{"compound": "orthorhombic MnBe3", "space_group": "No. 65", "method": "DFT-PBE", "net moment [μB/atom]": 0.00}
{"compound": "zircon-type NpSiO4", "method": "DFT-PBE", "energy of formation [eV/atom]": -2.87}
{"compound": "AsHCl2", "space_group": "P212121", "method": "r2SCAN+D4", "calculated band gap [eV]": 3.40}
{"compound": "cubic Ta2NiRu", "space_group": "No. 225", "method": "DFT-r2SCAN", "energy of formation [eV/atom]": -0.17}
{"compound": "trigonal LiAl(CO3)2", "space_group": "No. 163", "method": "DFT-HSE06", "net moment [μB/atom]": 0.00}
{"compound": "tetragonal Sr2GdInTe4", "space_group": "No. 139", "method": "DFT-r2SCAN", "largest atomic moment [μB]": 7.06, "magnetisation [T]": 0.00, "lead of parallel spins over the best other order [meV per magnetic atom]": -8}
{"compound": "monoclinic Sb2Te2Se", "space_group": "No. 11", "method": "r2SCAN+rVV10", "volume [Å³/atom]": 32.1, "measured": "Sb2Te2Se (R-3m): volume 30.32 Å³/atom (302 K, diffraction)"}
{"compound": "hexagonal TlNiCl3", "space_group": "No. 194", "method": "r2SCAN+rVV10", "density [g/cm³]": 5.34, "energy above competing phases [meV/atom]": -15, "cohesive energy [eV/atom]": 3.42}
{"compound": "Cs2Te2", "space_group": "Pbam", "method": "DFT-HSE06", "calculated band gap [eV]": 1.83}
{"compound": "MgSnN2", "space_group": "I41/amd", "method": "DFT-r2SCAN", "volume [Å³/atom]": 11.2}
{"compound": "CsEuI3", "space_group": "Pnma", "method": "DFT-PBE", "net moment [μB/atom]": 1.40}
{"compound": "orthorhombic MnCoP2", "space_group": "No. 26", "method": "DFT-r2SCAN", "calculated band gap [eV]": 0.00}
{"compound": "Cu3ScAl4O12", "space_group": "Im-3", "method": "DFT-r2SCAN", "volume [Å³/atom]": 8.8}
{"compound": "trigonal Ag2MnF6", "space_group": "No. 164", "method": "DFT-r2SCAN", "volume [Å³/atom]": 12.2}
{"compound": "monoclinic ThGe2O6", "space_group": "No. 12", "method": "DD-r2SCANH with spin-orbit coupling", "calculated band gap [eV]": 6.69}
{"compound": "tetragonal Mn3ZnP2", "space_group": "No. 115", "method": "DFT-r2SCAN", "net moment [μB/atom]": 0.54}